- MoNi3Cu4 in P-4m2: DFT-r2SCAN density of states within about 0.4 eV of the Fermi level 0.804 states/eV per atom, spin polarisation near the Fermi level 15.10 %, largest spin moment on one atom 0.746 μB
- Zr$_2$Cu$_2$SnSiP$_2$ in P$\bar{4}$m2: DFT-PBEsol volume 15.9 Å³/atom
- intermetallic IrNi$_3$ in Imm2: DFT-PBEsol magnetic moment 0.54 μB/atom
- L12 Pd$_3$Pb: DFT-r2SCAN formation energy -0.33 eV/atom [lab value: formation enthalpy = -118.4 kJ/mol (high-temperature direct synthesis calorimetry)]
- Hf4Fe3Ir in P4/mmm: BEEF-vdW calculated band gap 0.00 eV
- intermetallic TiMgGa in P6$_3$/mmc: PET-MAD-S 1.6 (machine-learned potential) shear modulus (Hill average) 55.45 GPa, Young's modulus (Hill average) 136.7 GPa, elastic constant C11 159.3 GPa, elastic constant C12 60.90 GPa, elastic constant C13 46.13 GPa, elastic constant C33 145.4 GPa
- Fe$_3$CuBi$_2$Sb$_2$Te$_4$ in Pm, (1+1) SL: SevenNet-0 (machine-learned potential) (remark: not the ground state; doubtful: it relaxed to a cell whose proportions differ from the given one's by over 8%) shear modulus (Hill average) 6.55 GPa, Young's modulus (Hill average) 18.26 GPa, highest zone-centre vibration of the computed cell 236.7 cm⁻¹, Poisson's ratio (Hill average) 0.395, longitudinal speed of sound in a polycrystal 2.458 km/s, transverse speed of sound in a polycrystal 1.024 km/s
- D022 NbAl$_3$: DFT-HSE06 density of states within about 0.4 eV of the Fermi level 0.113 states/eV per atom
- Ti$_2$SnC MAX phase: DFT-r2SCAN volume 14.9 Å³/atom
- CuCNSe in P6$_3$mc: DFT-HSE06 calculated band gap 3.10 eV
- AgCu in Cmmm: PET-OMat-S (machine-learned potential) formation energy 0.07 eV/atom
- SrCaAu2Bi2 in P3m1, 2 + 2 superlattice: DFT-HSE06 (remark: doubtful: it includes the strain energy of another functional's geometry) formation energy -0.77 eV/atom